Computed values

Task: estimate the HSE06@PBE result for Bi₂GeSb₂Te₇ [P3m1] ((0001)-plane biaxial strain: +1.5%, cell clamped out of plane) (remark: doubtful: the step to a band edge, which was taken from another method's bands, may not hold here).
Answer: calculated VBM–CBM gap 0.46 eV

Q: What does GGA-PBE give for a nanosheet of GeSSe (at the lattice parameters of SnSSe)?
A: The calculated VBM–CBM gap is 0.51 eV.

Task: estimate the GGA-PBE result for VC [P63/mmc].
Answer: calculated VBM–CBM gap 0.00 eV
In experiments on VC (NaCl type, Fm-3m), the band gap is 0 eV (a metal, no gap).

Task: estimate the GGA-PBE result for Mn6PtNi5 [P2/m] (-3.6% biaxial strain in the (010) plane).
Answer: calculated VBM–CBM gap 0.00 eV

Q: What does LDA give for GeO₈Si₂Zr [P3m1]?
A: The calculated VBM–CBM gap is 4.16 eV.

Q: What does rSCAN give for GaInN₄Sc₂ [I4̄m2]?
A: The calculated VBM–CBM gap is 2.08 eV.

Task: estimate the PBE0 result for Al₅As₃P₂ [R3m] ((0001)-plane biaxial strain: +1%).
Answer: calculated VBM–CBM gap 2.77 eV

Q: What does PBE+D3(BJ) give for NbNiS₄ [P6̄m2] ((0001)-plane biaxial strain: +2.4%, cell clamped out of plane)?
A: The calculated VBM–CBM gap is 0.00 eV.

Task: estimate the GFN1-xTB (tight binding) result for Mo₃S₄Se₄W [Pm] ((001)-plane biaxial strain: -1%) (remark: doubtful: it relaxed to a cell whose proportions differ from the given one's by over 8%).
Answer: calculated VBM–CBM gap 1.24 eV

Q: What does HSE06@PBE give for M'-LuO₄Ta?
A: The calculated VBM–CBM gap is 6.05 eV.

Task: estimate the HSE06@PBE result for CaHf₂O₆Sr [P4/mmm].
Answer: calculated VBM–CBM gap 5.52 eV

Q: What does PBE+D3(BJ) give for PbSb2O6-type O₆Sb₂Sr [P3̄1m] (-3% uniaxial strain parallel to [0001])?
A: The calculated VBM–CBM gap is 2.30 eV.
Experiment gives unstrained O6Sb2Sr (P-31m) a band gap of 5.0 eV (powder, optical).